DFT results

Formula, Symmetry, measured, Theory, Remark, Result
tetragonal K2MnPdF6, "P4/mmm, no. 123", -, r²SCAN+U, -, maximum local magnetic moment 4.24 Bohr magnetons; magnetization 0.53 T
orthorhombic SrLaMnO4, "Cmcm, no. 63", "SrLaMnO4 (alloy, I4/mmm): ordered moment 3.3 μB (for Mn, powder neutron diffraction)", r²SCAN+U, the magnetic order is undecided, maximum local magnetic moment 3.36 Bohr magnetons; magnetization 0.49 T; magnitude of the spin polarization at the Fermi level 100 %; ferromagnetic stabilization energy relative to the lowest competing magnetic order 2 meV per magnetic atom
MnHfV2O8, I-4m2, -, r²SCAN+U, -, maximum local magnetic moment 4.26 Bohr magnetons; magnetization 0.00 T; ferromagnetic stabilization energy relative to the lowest competing magnetic order -3 meV per magnetic atom
tetragonal CeIrIn5, "P4/mmm, no. 123", -, r²SCAN, -, maximum local magnetic moment 0.95 Bohr magnetons; magnetization 0.00 T; magnitude of the spin polarization at the Fermi level 0.0 %; ferromagnetic stabilization energy relative to the lowest competing magnetic order -10 meV per magnetic atom
CsMnCrF6, Imma, -, r²SCAN+U, -, maximum local magnetic moment 4.21 Bohr magnetons; magnetization 0.00 T; ferromagnetic stabilization energy relative to the lowest competing magnetic order -4 meV per magnetic atom
triclinic Na2Lu2FeO5, "P1, no. 1", -, r²SCAN+U, -, maximum local magnetic moment 3.28 Bohr magnetons
GdBe2Si2, I4/mmm, -, r²SCAN, -, maximum local magnetic moment 7.07 Bohr magnetons; magnetization 0.00 T; magnitude of the spin polarization at the Fermi level 0.0 %; ferromagnetic stabilization energy relative to the lowest competing magnetic order -32.1 meV per magnetic atom
monoclinic BaCoO3, "C2/c, no. 15", "BaCoO3 (hexagonal, chains of face-sharing CoO6 octahedra, P63/mmc): ordered moment 0.53 μB (for Co, neutron powder diffraction)", r²SCAN+U, -, maximum local magnetic moment 0.92 Bohr magnetons; magnetization 0.00 T; ferromagnetic stabilization energy relative to the lowest competing magnetic order -3 meV per magnetic atom
hexagonal CsNiF3, P63/mmc, "ordered moment 2.26 μB (for Ni, neutron diffraction); CsNiF3 (phase not stated): saturation moment per atom 0.12 μB (4.2 K, not the form ordering near 2.7 K)", r²SCAN+U, the magnetic order is undecided, maximum local magnetic moment 1.73 Bohr magnetons; magnetization 0.27 T; ferromagnetic stabilization energy relative to the lowest competing magnetic order 0.0 meV per magnetic atom
FeGaSb2O8, Pmmm, -, r²SCAN+U, -, maximum local magnetic moment 4.02 Bohr magnetons; magnetization 0.00 T; ferromagnetic stabilization energy relative to the lowest competing magnetic order -25 meV per magnetic atom
orthorhombic Sr2CoCrO5, "Ima2, no. 46", -, r²SCAN+U, -, maximum local magnetic moment 2.73 Bohr magnetons; magnetization 0.00 T; ferromagnetic stabilization energy relative to the lowest competing magnetic order -105 meV per magnetic atom
BaCoOS, Cmcm, "ordered moment 2.75 μB (for Co, at 3.5 K, by neutron diffraction, on a powder)", r²SCAN+rVV10, -, maximum local magnetic moment 2.18 Bohr magnetons; magnetization 0.00 T; ferromagnetic stabilization energy relative to the lowest competing magnetic order -128 meV per magnetic atom
Na2Ti2As2O, I4/mmm, -, r²SCAN, -, maximum local magnetic moment 0.55 Bohr magnetons; magnetization 0.00 T
monoclinic MnCr2O6, "P2_1, no. 4", -, r²SCAN+U, -, maximum local magnetic moment 2.69 Bohr magnetons; magnetization 0.96 T; magnitude of the spin polarization at the Fermi level 100 %; ferromagnetic stabilization energy relative to the lowest competing magnetic order 27 meV per magnetic atom
monoclinic Na11Ni5O16, "Cm, no. 8", -, r²SCAN+U, the magnetic order is undecided, maximum local magnetic moment 0.72 Bohr magnetons
Rb3GdF6, I4/m, -, r²SCAN, the magnetic order is undecided, maximum local magnetic moment 6.83 Bohr magnetons; magnetization 0.38 T; ferromagnetic stabilization energy relative to the lowest competing magnetic order 0.0 meV per magnetic atom
AlCrVS4, Imma, -, r²SCAN, -, maximum local magnetic moment 2.74 Bohr magnetons; magnetization 0.00 T; ferromagnetic stabilization energy relative to the lowest competing magnetic order -67 meV per magnetic atom
cubic Co5O8, "F-43m, no. 216", -, r²SCAN+rVV10, -, maximum local magnetic moment 2.63 Bohr magnetons; magnetization 0.47 T; magnitude of the spin polarization at the Fermi level 100 %; ferromagnetic stabilization energy relative to the lowest competing magnetic order 36 meV per magnetic atom
monoclinic Ni9O10, "C2/m, no. 12", -, r²SCAN+U, -, maximum local magnetic moment 1.69 Bohr magnetons; magnitude of the spin polarization at the Fermi level 100 %; ferromagnetic stabilization energy relative to the lowest competing magnetic order -53 meV per magnetic atom
rhombohedral Mn5Cl8, "R-3m, no. 166", -, r²SCAN+U+rVV10, -, maximum local magnetic moment 4.48 Bohr magnetons; magnetization 0.00 T; magnitude of the spin polarization at the Fermi level 0.0 %; ferromagnetic stabilization energy relative to the lowest competing magnetic order -27 meV per magnetic atom
monoclinic ZnFe3O2(PO4)2, "P2_1/m, no. 11", -, r²SCAN+U, -, maximum local magnetic moment 3.92 Bohr magnetons; magnetization 0.00 T; ferromagnetic stabilization energy relative to the lowest competing magnetic order -76 meV per magnetic atom
Ag2MoCl6, R-3, -, r²SCAN+U+rVV10, -, maximum local magnetic moment 1.49 Bohr magnetons; magnetization 0.11 T; ferromagnetic stabilization energy relative to the lowest competing magnetic order 1 meV per magnetic atom
orthorhombic Ag3NiF6, "Pmma, no. 51", -, r²SCAN+U, -, maximum local magnetic moment 1.72 Bohr magnetons; magnetization 0.00 T; ferromagnetic stabilization energy relative to the lowest competing magnetic order -74 meV per magnetic atom
Sr3NiCmO6, R-3c, -, r²SCAN, the magnetic order is undecided, maximum local magnetic moment 6.13 Bohr magnetons; magnetization 0.60 T; magnitude of the spin polarization at the Fermi level 100 %